- La<sub>2</sub>SO<sub>6</sub> [C2/c, No. 15], (0 0 1) slab, 7.9 Å thick film: GGA-PBE (remark: doubtful) computed lowest direct bandgap 4.656 eV; vs expt.: bulk La2SO6 (monoclinic, C2/c): band gap = 5.3 eV
- ZrSSe [P3m1, No. 156], two-dimensional structure, 3 layers thick: HSE06@PBE computed lowest direct bandgap 2.226 eV
- SrCd2P2, (0001) film, about 15 Å thick (on the ordered crystal's own axes): HSE06@PBE computed lowest direct bandgap 1.382 eV
- Cd2SSe [P3m1]: HSE computed lowest direct bandgap 1.784 eV
- cubic ZrOS, (0 0 1) slab, 5.7 Å thick film: GGA-PBEsol computed lowest direct bandgap 2.417 eV
- Ge<sub>2</sub>SbInS<sub>5</sub> [P3m1, No. 156], two-dimensional structure, 2 layers thick: HSE06@PBE computed lowest direct bandgap 0.873 eV
- hexagonal diamond (C), (0001) slab, H-terminated 10.4 Å slab: r²SCAN computed lowest direct bandgap 2.842 eV; vs expt.: bulk C (diamond, Fd-3m): smallest direct gap = 7.3 eV
- GaAl2Sb3 [P3m1], (11-20) surface, 8.8 Å film: HSE06@PBE computed lowest direct bandgap 1.693 eV
- CaSrSi [Pnma, No. 62], (0 0 1) slab, 4.5 Å thick film: GGA-PBE (remark: doubtful) computed lowest direct bandgap 0.898 eV
- KF, film with its surfaces parallel to the (001) planes, ≈14 Å thick, K → Ag substitution at the outermost K sites: HSE06@PBE computed lowest direct bandgap 4.527 eV
- InScO3 [P3m1], (11-20) surface, 8.4 Å film: HSE computed lowest direct bandgap 3.632 eV
- zincblende AlSb, (1 1 0) slab, 8.7 Å thick film: GGA-PBEsol computed lowest direct bandgap 1.153 eV; vs expt.: bulk AlSb (zincblende, F-43m): smallest direct gap = 2.3 eV (295 K, critical point E0, electroreflectance)
- PbO [P4/nmm, No. 129], two-dimensional structure, 2 layers thick: LDA computed lowest direct bandgap 2.082 eV; vs expt.: bulk PbO (P4/nmm): smallest direct gap = 2.84 eV (300 K, optical absorption)
- α-PtO<sub>2</sub> [P-3m1, No. 164], two-dimensional structure, 3 layers thick: r²SCAN computed lowest direct bandgap 2.342 eV
- K2RbCl3 [I4/mmm, No. 139]: HSE06@PBE computed lowest direct bandgap 6.442 eV
- wurtzite AlP: r²SCAN computed lowest direct bandgap 2.913 eV; vs expt.: AlP (F-43m): smallest direct gap = 3.6 eV (298 K, at zone centre)
- CsRb3IrCuC4 [P3m1], (11-20) surface, 5.5 Å film: HSE computed lowest direct bandgap 0.501 eV
- GaAlNP [P3m1], (11-20) surface, 7.0 Å film: HSE computed lowest direct bandgap 2.289 eV
- pyrite-type CdSe<sub>2</sub>: r²SCAN computed lowest direct bandgap 1.137 eV
- LaTeF [P4/nmm, No. 129]: HSE computed lowest direct bandgap 1.143 eV
- zincblende SnC: HSE06@PBE computed lowest direct bandgap 1.586 eV
- LiSbSe<sub>2</sub> [P2<sub>1</sub>/m, No. 11], (0 1 0) slab, 14.4 Å thick film: GGA-PBE computed lowest direct bandgap 0.374 eV
- ZrSiC<sub>2</sub> [P3m1, No. 156]: GGA-PBEsol computed lowest direct bandgap 1.153 eV
- Pb2SnO3 [P21/m], sheet, 1 layer: HSE06@PBE computed lowest direct bandgap 3.222 eV
- In<sub>3</sub>P<sub>2</sub>Sb [I-4m2, No. 119], (1 0 0) slab, 8.6 Å thick film: HSE computed lowest direct bandgap 1.390 eV
- Hg<sub>2</sub>SeTe [Pmc2<sub>1</sub>, No. 26], (1 1 0) slab, 3.9 Å thick film: PBE+D3(BJ) computed lowest direct bandgap 0.978 eV
- Bi<sub>2</sub>SSe<sub>2</sub> [R-3m, No. 166], two-dimensional structure, 3 layers thick: HSE computed lowest direct bandgap 0.815 eV
- rocksalt AgBr: HSE06@PBE computed lowest direct bandgap 3.506 eV; vs expt.: AgBr (phase not stated): smallest direct gap = 4.44 eV (4.2 K, exciton peak plus binding energy, optical absorption)
- 3C-SiC [F-43m, No. 216], (1 1 0) slab, H-terminated 9.2 Å slab: LDA computed lowest direct bandgap 1.947 eV; vs expt.: bulk SiC (cubic, F-43m): smallest direct gap = 6.0 eV (300 K)
- rock-salt BaTe [Fm-3m], (110) surface, 5.0 Å film: PBE+D3 computed lowest direct bandgap 2.149 eV
- MgCl<sub>2</sub> [Pmma, No. 51], two-dimensional structure, 2 layers thick: HSE computed lowest direct bandgap 5.934 eV; vs expt.: bulk MgCl2 (R-3m): band gap = 9.2 eV
- Ge4 S1 Se1 Te2 [Cm], (010) face, 4.0-Å-thick slab: HSE06@PBE computed lowest direct bandgap 1.292 eV